Task: estimate the r2SCAN meta-GGA result for Na2C2 [Cmce, no. 64].
Answer: atomic volume 17.8 Å³ per atom
Measurements on Na2C2 (I41/acd) find a volume of 18.29 Å³/atom (diffraction).

Q: What does r²SCAN+U give for K5V10O4F17 [Cmm2, no. 35]?
A: The atomic volume is 13.2 Å³ per atom.

Task: estimate the r2SCAN meta-GGA result for Zr5MnIn3 [P63/mcm].
Answer: atomic volume 21.9 Å³ per atom

Q: What does DFT (PBE) give for Li3(SO4)Br [P63mc]?
A: The atomic volume is 13.9 Å³ per atom.

Task: estimate the DFT (PBE) result for Cr2F5 [Imma, no. 74].
Answer: atomic volume 16.6 Å³ per atom
Experiment gives Cr2F5 (C2/c) a volume of 12.85 Å³/atom (diffraction).

Q: What does r²SCAN+U give for Ba3CoO4 [P2_1/m, no. 11]?
A: The atomic volume is 19.4 Å³ per atom.

Q: What does DFT (PBE) give for ScGa2 [P6/mmm]?
A: The atomic volume is 17.9 Å³ per atom.
As measured, ScGa2 (Imma) has a volume of 18.06 Å³/atom (diffraction).

Task: estimate the r²SCAN+D3 result for IrTeI [P21/m].
Answer: atomic volume 27.9 Å³ per atom

Task: estimate the r²SCAN+U result for FeP2O6 [I4_122, no. 98].
Answer: atomic volume 28.8 Å³ per atom
In experiments on FeP2O6 (C2/c), the volume is 12.09 Å³/atom (295 K, diffraction).

Task: estimate the r²SCAN+rVV10 result for BiMoBO6 [P21].
Answer: atomic volume 12.6 Å³ per atom

Q: What does r2SCAN meta-GGA give for Tl4Mn3Cl12 [Im-3m]?
A: The atomic volume is 25.7 Å³ per atom.

Q: What does r²SCAN+U give for ZrV2O7 [R-3m, no. 166]?
A: The atomic volume is 19.8 Å³ per atom.